Simulation summary

compound & space group & case & method & remark & result & lab value \\
\hline
Cs₄H₄Se₃S & Cm & - & r²SCAN & - & average distance from S to the nearest atom 1.345 Å; average distance from Se to the nearest atom 1.468 Å & - \\
InGa₃NP₂As & Pmm2 & biaxial ε_∥ = +1.5%, (001) plane & PBEsol & - & volume per atom 19.6 Å³/atom & - \\
Te₂SeSO₈ & Cm & - & r2SCAN+D4 & - & volume per atom 15.0 Å³/atom & - \\
ZnV₂Ga₄ & I4/mmm & - & AM05 & - & formation energy per atom -0.07 eV per atom & - \\
ordered CdS₀.₈Se₀.₂ & Cm & - & HSE06 & - & a 13.92 Å; unit-cell edge length b 4.198 Å; unit cell dimension c 10.28 Å; volumetric mass density 4.885 g/cm³; average nearest-neighbor distance 2.558 Å; lattice angle β of the conventional cell 119.5 deg & - \\
HfSnO4 & C2/c & +1.5% biaxial strain in the (100) plane & r2SCAN+SOC & - & elastic strain energy 6.473 meV per atom; mean in-plane normal stress in the tension-positive convention 5.925 GPa & - \\
BaPt₃Ga₂ & P6/mmm & - & OFR2 & - & formation energy per atom -0.86 eV per atom & - \\
Y₄SnN₂S & P6̄m2 & - & HSE06 & - & formation energy per atom -1.63 eV per atom & - \\
2H-SiC & P6₃mc & strained +4.5% in shear between [11̄00] and [0001] & PET-OMAD-S (machine-learned potential) & - & average κ_L at room temperature 458.9 W m-1 K-1; phonon thermal conductivity κ_ph in the plane normal to c at room temperature 489.6 W m-1 K-1; phonon thermal conductivity along the c-axis at room temperature 397.4 W m-1 K-1; κ_l,avg (300 K, no isotope scattering) 516.9 W m-1 K-1 & unstrained SiC (4H, P63mc): thermal conductivity = 345 W/(m K) (single crystal, along c, 300 K, semi-insulating); unstrained SiC (phase not stated): thermal conductivity = 4.9 W/(cm K) (300 K); unstrained SiC (α, P63mc): thermal conductivity = 490 W/(m K) (in the basal plane) \\
Ti₂Nb₄C₃ & P3̄m1 & - & r²SCAN & - & volume per atom 13.8 Å³/atom & - \\
Zr₂TiSe₃Te₃ & P3m1 & - & PBEsol & doubtful: it includes the strain energy of another functional's geometry & formation energy per atom -1.03 eV per atom & - \\
RbYIn₂I₆ & R3 & - & PBEsol & doubtful & average electron effective mass 1.76 m_e & - \\
BaSrTe2O6 & R-3 & - & PBEsol & - & θ_D from elastic constants 264.8 K & - \\
YPd5Sb & P4/mmm & - & SevenNet-0 (machine-learned potential) & - & elastic stiffness c44 35.12 GPa; ν (Hill average) 0.404; aggregate compressional wave velocity V_P 4.213 km/s; isotropic aggregate V_S 1.690 km/s; θ_D from elastic constants 214.3 K & - \\
SrMgInZn & R3m & - & PBEsol & - & formation energy per atom -0.21 eV per atom & - \\
Ca2PdO4 & Cmmm & - & LDA & - & θ_D from elastic constants 509.1 K & - \\
Bi₂TlO₄F & C2/m & - & HSE06 & - & calculated energy band gap 2.64 eV & - \\
TiN & - & biaxial ε_∥ = -2%, (111) plane & LDA & - & density of electronic states g(E) within roughly 0.2 eV on either side of the Fermi level 0.379 states/eV per atom; mean Fermi velocity ⟨v_F⟩ 7.553 10⁵ m/s; elastic strain energy 14.36 meV per atom; mean in-plane normal stress in the tension-positive convention -13.22 GPa & - \\
LaNbO₄ & I4₁/a & - & HISS+SOC & - & calculated energy band gap 6.57 eV & LaNbO4 (monoclinic fergusonite, C2/c): band gap = 4.35 eV (powder, UV-vis diffuse reflectance) \\
Sc₂AgAl & P4/mmm & - & vdW-DF2 & without LO-TO splitting & highest phonon wavenumber at q = 0 (without LO–TO splitting) 263 cm⁻¹ & - \\
Au₂Ag₃ & R3̄m & - & PBEsol & - & lowest optical phonon frequency at Γ (imaginary shown as negative) 33.81 cm⁻¹ & - \\
4H-ZnS & P63mc & at 5 GPa & G0W0+BSE & - & index of refraction n at a wavelength of 589 nm accounting for electron-hole attraction 2.475 & ZnS (β, F-43m) at ambient pressure: refractive index = 2.3 (300 K) \\
VNi₃ & Fmmm & - & PBEsol & - & density of electronic states g(E) within roughly 0.4 eV on either side of the Fermi level 0.824 states/eV per atom; highest Γ-point phonon frequency of the simulation cell 299.8 cm⁻¹ & - \\
ordered BiAsS₀.₅Te₂.₅ & R3m & - & LDA & - & calculated direct band gap 0.366 eV & - \\